DFT results

crystal	space group	system	theory	remark	result	expt.
GaN in the flat-layer P6_3/mmc-type hexagonal structure (planarity imposed), 16.7% of cation sites occupied by Gd	-	clamped to the wurtzite phase's (0001) plane at +2% biaxial strain, one quasi-random Ga40Gd8N48 cell	r2SCAN+rVV10	not checked against measurements	lattice constant a 3.356 Å; lattice constant c 4.972 Å	-
C-substituted Pca2₁ HfO₂, 3.12% of cation sites	-	stress-free, one quasi-random Hf31CO64 cell	hybrid DFT (HSE06)	not checked against measurements	lattice constant a 5.246 Å; lattice constant b 5.041 Å; lattice constant c 5.064 Å	-
HfO₂ in the polar orthorhombic Pca2_1 structure with Ce replacing 6.25% of the cations, the dopants filling adjacent (001) cation planes of the polar phase in turn	-	stress-free, Hf30Ce2O64 cell	DFT (LDA)	-	lattice constant a 5.201 Å; lattice constant b 5.008 Å; lattice constant c 5.025 Å	-
cubic Al₃Zr	-	-	RPBE	-	lattice constant a 4.1318 Å	a = 4.05 Å (L12 (Cu3Au type), metastable phase)
HgY	Pm3̄m, No. 221	-	DFT-PBEsol	-	lattice constant a 3.666 Å	a = 3.677 Å (CsCl type)
wurtzite GaN with compensating vacancies on 4.17% of the cation sites and compensating vacancies on 4.17% of the N sites	-	stress-free, Ga46N46 cell	DFT (LDA)	-	lattice constant a 3.164 Å; lattice constant c 5.163 Å	-
wurtzite AlN with Sc on 41.7% of the cation sites	-	(0001) film at -2% biaxial strain, one quasi-random Al28Sc20N48 cell	DFT (LDA)	not checked against measurements	lattice constant a 3.236 Å; lattice constant c 5.024 Å	-
rutile-phase TiO₂ with 3 substitutional Ge on the Ti sublattice per 8-formula-unit supercell	-	one quasi-random cell, stress-free, space group C2/m, the ideal rutile cell's axes a ≤ b	DFT (LDA)	not checked against measurements	lattice constant a 4.489 Å; lattice constant b 4.489 Å; lattice constant c 2.910 Å; volume per formula unit 29.33 Å³; largest deviation of a cell angle from 90° 0.2 degrees	-
HfO₂:Gd (Pca2₁, 6.25% cation-site substitution, 1.56% of O sites vacant for charge balance)	-	(111) film at +3% biaxial strain, one quasi-random Hf30Gd2O63 cell	DFT (LDA)	not checked against measurements	lattice constant a 5.257 Å; lattice constant b 5.063 Å; lattice constant c 5.075 Å	-
wurtzite-structure AlN containing 16.7 at.% calcium and 8.33 at.% tantalum relative to total cations	-	stress-free, one quasi-random Al36Ca8Ta4N48 cell	hybrid DFT (HSE06)	not checked against measurements	lattice constant a 3.246 Å; lattice constant c 5.115 Å	-
layered hexagonal phase of ZnO containing lithium at 25% and scandium at 25% of the cation sites, constrained to stay flat	-	stress-free, one quasi-random Zn24Li12Sc12O48 cell	DFT-PBEsol	not checked against measurements	lattice constant a 3.488 Å; lattice constant c 4.360 Å	-
wurtzite-type GaN with scandium substituted on 8.33% of the cation sites	-	(0001) film at 0% biaxial strain, one quasi-random Ga44Sc4N48 cell	DFT-PBEsol	not checked against measurements	lattice constant a 3.210 Å; lattice constant c 5.197 Å	-
HfO₂:Er (Pca2₁, 12.5% cation-site substitution, 3.12% of O sites vacant for charge balance)	-	stress-free, one quasi-random Hf28Er4O62 cell	DFT (r2SCAN)	not checked against measurements	lattice constant a 5.259 Å; lattice constant b 5.065 Å; lattice constant c 5.119 Å	-
rutile-phase TiO₂ containing 1 Dy and 1 Ta in place of Ti atoms per 8 formula units	-	lowest arrangement found, stress-free, space group Cm, the ideal rutile cell's axes a ≤ b	r2SCAN+rVV10	not checked against measurements	lattice constant a 4.690 Å; lattice constant b 4.690 Å; lattice constant c 3.037 Å; volume per formula unit 33.38 Å³; largest deviation of a cell angle from 90° 1.8 degrees	-
zinc blende Al0.67Sc0.33N with Y on 8.33% of the cation sites	-	stress-free, one quasi-random Al28Sc16Y4N48 cell	DFT (r2SCAN)	not checked against measurements	lattice constant a 4.609 Å	-
Zn+Ta co-substituted rocksalt AlN (cation-site fractions: 4.17% Zn, 2.08% Ta)	-	stress-free, one quasi-random Al45Zn2TaN48 cell	DFT (LDA)	not checked against measurements	lattice constant a 4.036 Å	-
polar orthorhombic (Pca21) HfO2 with Ca on 3.12% of the cation sites and compensating vacancies on 1.56% of the O sites	-	(001) film at +1% biaxial strain, one quasi-random Hf31CaO63 cell	DFT (r2SCAN)	not checked against measurements	lattice constant a 5.303 Å; lattice constant b 5.084 Å; lattice constant c 5.049 Å	-
BaSn	Cmcm, No. 63	axes c < a < b	DFT-PBEsol	-	lattice constant a 5.262 Å; lattice constant b 12.506 Å; lattice constant c 4.631 Å	a = 5.31, b = 12.485, c = 4.65 Å (diffraction, on the paper's own axes)
layered hexagonal (held flat) GaN with Be on 2.08% of the cation sites and O on 2.08% of the anion sites	-	stress-free, one quasi-random Ga47BeN47O cell	DFT (LDA)	not checked against measurements	lattice constant a 3.267 Å; lattice constant c 4.692 Å	-
AlN in the flat-layer P6_3/mmc-type hexagonal structure (planarity imposed), 33.3% of cation sites occupied by Sc	-	stress-free, one quasi-random Al32Sc16N48 cell	r2SCAN+rVV10	-	lattice constant a 3.428 Å; lattice constant c 4.282 Å	-
layered hexagonal phase of Al₀.₆₇Sc₀.₃₃N containing magnesium at 2.08% and hafnium at 2.08% of the cation sites, constrained to stay flat	-	stress-free, one quasi-random Al30Sc16HfMgN48 cell	r2SCAN+rVV10	not checked against measurements	lattice constant a 3.443 Å; lattice constant c 4.301 Å	-
Al-substituted rutile TiO₂ with interstitial hydrogen (8-f.u. supercell, 1 Al_Ti, 1 H_i)	-	lowest arrangement found, (110) film at 0% biaxial strain, space group P1, the ideal rutile cell's axes a ≤ b	DFT-PBEsol	not checked against measurements	lattice constant a 4.526 Å; lattice constant b 4.648 Å; lattice constant c 2.935 Å; volume per formula unit 30.87 Å³; largest deviation of a cell angle from 90° 0.8 degrees	-
Ca+Ti co-substituted rocksalt GaN (cation-site fractions: 8.33% Ca, 8.33% Ti)	-	stress-free, one quasi-random Ga40Ca4Ti4N48 cell	DFT-PBEsol	not checked against measurements	lattice constant a 4.285 Å	-
Hf₀.₅Zr₀.₅O₂:Ho (Pca2₁, 6.25% cation-site substitution, 1.56% of O sites vacant for charge balance)	-	stress-free, one quasi-random Hf15Zr15Ho2O63 cell	hybrid DFT (HSE06)	not checked against measurements	lattice constant a 5.270 Å; lattice constant b 5.062 Å; lattice constant c 5.101 Å	-